1. Ti2HoKO6 (Pbcm): r²SCAN (remark: without LO-TO splitting) highest optical phonon frequency at Γ 827 cm⁻¹
2. YInP2Se6 (P21): r²SCAN (remark: without LO-TO splitting) highest optical phonon frequency at Γ 498 cm⁻¹
3. ZrHfLiCsS5 (Cm): r2SCAN+rVV10 (remark: without LO-TO splitting) highest optical phonon frequency at Γ 410 cm⁻¹
4. Cs2CaHfO4 (I-4): r²SCAN (remark: without LO-TO splitting) highest optical phonon frequency at Γ 752 cm⁻¹
5. Na7S2Cl3 (P3m1): r2SCAN+rVV10 (remark: without LO-TO splitting) highest optical phonon frequency at Γ 266 cm⁻¹
6. rock-salt CaO (Fm-3m): r²SCAN (remark: without LO-TO splitting) highest optical phonon frequency at Γ 284 cm⁻¹; vs measured: highest zone-centre phonon 295 cm⁻¹ (infrared dielectric response)
7. NaKS (Pnma): r²SCAN (remark: without LO-TO splitting) highest optical phonon frequency at Γ 230 cm⁻¹
8. Be4CuAs3 (Ibca): r²SCAN (remark: without LO-TO splitting) highest optical phonon frequency at Γ 572 cm⁻¹
9. CoTaO4 (I41md): r²SCAN (remark: without LO-TO splitting) highest optical phonon frequency at Γ 867 cm⁻¹
10. Na4Si5O12 (Ima2): r2SCAN+rVV10 (remark: without LO-TO splitting) highest optical phonon frequency at Γ 1250 cm⁻¹
11. WNbRbO6 (P212121): r²SCAN (remark: without LO-TO splitting) highest optical phonon frequency at Γ 993 cm⁻¹
12. Ag2KAs (I4/mmm): r²SCAN (remark: without LO-TO splitting) highest optical phonon frequency at Γ 231 cm⁻¹
13. molybdenum dibromide dioxide (MoO2Br2) (Cc): r2SCAN+D4 (remark: without LO-TO splitting) highest optical phonon frequency at Γ 944 cm⁻¹
14. PbCl2-type barium bromide chloride: r2SCAN+rVV10 (remark: without LO-TO splitting) highest optical phonon frequency at Γ 195 cm⁻¹
15. CuKO (I4/mmm): HSE (remark: without LO-TO splitting) highest optical phonon frequency at Γ 598 cm⁻¹
16. ZnLuRbF6 (F-43m): r²SCAN (remark: without LO-TO splitting) highest optical phonon frequency at Γ 567 cm⁻¹